First-principles data

1. orthorhombic Sn₃O₄ (tritin tetraoxide) [No. 55], neutral Sn-site vacancy (6-fold site), 42-atom simulation cell: hybrid DFT (HSE06) calculated widest gap near the Fermi level 1.162 eV, calculated gap between filled and empty levels 0.000 eV [experiment: Sn3O4 (phase not stated): optical gap = 2.62 eV (hydrothermally grown microspheres)]
2. orthorhombic In₄AlP₄As [No. 44], substitutional Zn on the In site (site 3 of 4), 1 in every 12 substituted: DFT-LDA calculated widest gap near the Fermi level 0.729 eV, calculated gap between filled and empty levels 0.000 eV
3. wolframite-type zinc molybdenum oxide, substitutional Ru on the Zn site, 1 in every 4 substituted: DFT (r2SCAN) calculated widest gap near the Fermi level 1.659 eV, calculated gap between filled and empty levels 0.505 eV [experiment: undoped ZnMoO4 (wolframite, P2/c): band gap = 3.22 eV]
4. orthorhombic LiMnO₄ (lithium permanganate) [No. 63], neutral interstitial Li, 48-atom simulation cell: hybrid DFT (HSE06) calculated widest gap near the Fermi level 2.525 eV, calculated gap between filled and empty levels 0.000 eV
5. wadsleyite (Mg2SiO4) [Imma], Mn substituting for Mg (site 1 of 3), 1 in 8: DFT (r2SCAN) calculated widest gap near the Fermi level 2.631 eV, calculated gap between filled and empty levels 2.631 eV [experiment: undoped Mg2SiO4 (forsterite, Pnma): band gap = 8.7 eV (300 K, normal-incidence specular reflectance)]
6. Pb5Sn3S4Se4 [Pmm2], Al substituting for Sn (site 3 of 3), 1 in 6: DFT (r2SCAN) calculated widest gap near the Fermi level 0.219 eV, calculated gap between filled and empty levels 0.000 eV
7. orthorhombic KLiCu₂Cl₄ [No. 23], neutral antisite Li on the Cu sublattice, 32-atom simulation cell: hybrid DFT (HSE06) calculated widest gap near the Fermi level 3.797 eV, calculated gap between filled and empty levels 3.797 eV
8. Sb4O5Cl2 [P21/c], Br substituting for Cl, 1 in 8: DD-RSH-CAM calculated widest gap near the Fermi level 4.472 eV, calculated gap between filled and empty levels 4.472 eV [experiment: undoped Sb4O5Cl2 (monoclinic, P21/c): band gap = 3.37 eV (powder, UV-vis diffuse reflectance)]